First-principles data

At the PBE+U level, Sr2CuNi2O5 [Cmmm] shows a magnetic moment of 0.00 μ_B/atom.
According to rSCAN, fluorite-type SiO2 [Fm-3m] has a cell volume per atom of 7.7 Å³ per atom. As measured, SiO2 (P3121) has a volume of 12.56 Å³/atom (diffraction).
According to DFT (PBE), In2GaAlSb4 [Pm] (remark: doubtful: the gap is so narrow that the bands may be crossed or inverted) has a computed VBM–CBM gap of 0.12 eV.
At the DFT (PBE) level, CuGaSe<sub>2</sub> [P4/mmm, No. 123] (uniaxially strained by -1.5% along [001]) shows a DOS within ~0.2 eV of E<sub>F</sub> of 0.395 states/eV per atom and an average electron speed at the Fermi level of 7.537 10⁵ m/s.